First-principles data

HSE06 gives sphalerite-type CdSe a formation energy per atom of -0.76 eV/atom. In experiments on CdSe (α, P63mc), the formation enthalpy is -143.8 kJ/mol (298.15 K, second law evaluation, transpiration vapour pressure).
r2SCAN predicts that Cu2CdGeSeS3 (Cm) has an electronic contribution to the dielectric constant from r2SCAN of 8.83.
r2SCAN predicts that LaAuS2 (Pbcm) has an elastic shear modulus of 26 GPa and a Young's modulus E of 68 GPa.
r2SCAN gives Sc3Zr2N4 (R-3m) a cell volume per atom of 13.2 Å³/atom.
r2SCAN+rVV10 gives chalcopyrite ZnGeP2 (I-42d) a cell volume per atom of 19.7 Å³/atom. Measurements on it find a volume of 20.05 Å³/atom (diffraction).
the study of doping limits (r2SCAN+rVV10, against HSE06's band edges) predicts that CdZn3S4 (P-43m) has an n-type Fermi-level pinning position below the conduction band edge of 0.02 eV, an E_pin(p-type) − E_VBM of -0.21 eV and a doping limit (lesser of n-type and p-type) of -0.21 eV.
r2SCAN predicts that L10 FeNi(101) (P4/mmm) (remark: on (101), nearest to Fe) has a r²SCAN barrier height E_b for dissociative chemisorption of gaseous CO2 of 0.074 eV.
r2SCAN predicts that orthorhombic-I ZrO2 (Pbca) has a volumetric mass density of 6.04 g/cc, an energy relative to competing phases of 13 meV per atom and a cohesive energy per atom of 7.52 eV/atom. Experiment gives ZrO2 (baddeleyite, P21/c) a density of 5.89 g/cm³ (specific gravity). Experiment gives ZrO2 (phase not stated) a cohesive energy of 7.573 eV per atom (heats of formation).
r2SCAN gives Ca3Al3N5 (P-1) an elastic shear modulus of 65 GPa and a Young's modulus E of 165 GPa.
r2SCAN gives NbNi2B2(110) (I4/mmm) an electron work function of 4.39 eV.
r2SCAN predicts that Ti4PbC3 (P63/mmc) has a volumetric mass density of 7.06 g/cc, an energy relative to competing phases of 9 meV per atom, a cohesive energy per atom of 6.40 eV/atom and a Fermi-level density of states of 0.32 per eV per atom.
the study of adsorption in BEEF-vdW (on RPBE's structures) gives Cu12Ga3Ge(010) (Pmm2) (slab: large) a σ(E_ads) of COOH from the BEEF-vdW ensemble of 0.20 eV, a σ(E_ads) of HCOO from the BEEF-vdW ensemble of 0.25 eV and a BEEF-vdW ensemble uncertainty in the adsorption energy difference between COOH and HCOO of 0.16 eV.
PBEsol gives LaMn4Si2 (Cmmm) a bulk modulus K of 161 GPa.
r2SCAN predicts that Cs4K2CuSi2O8 (P42/mnm) has a bulk modulus K of 41 GPa.
r2SCAN gives Ca4Ag3Zn (Pmm2) a formation energy per atom of -0.29 eV/atom.
r2SCAN predicts that Ba3ZrTi2O9 (P-3m1) has a formation energy per atom of -3.46 eV/atom.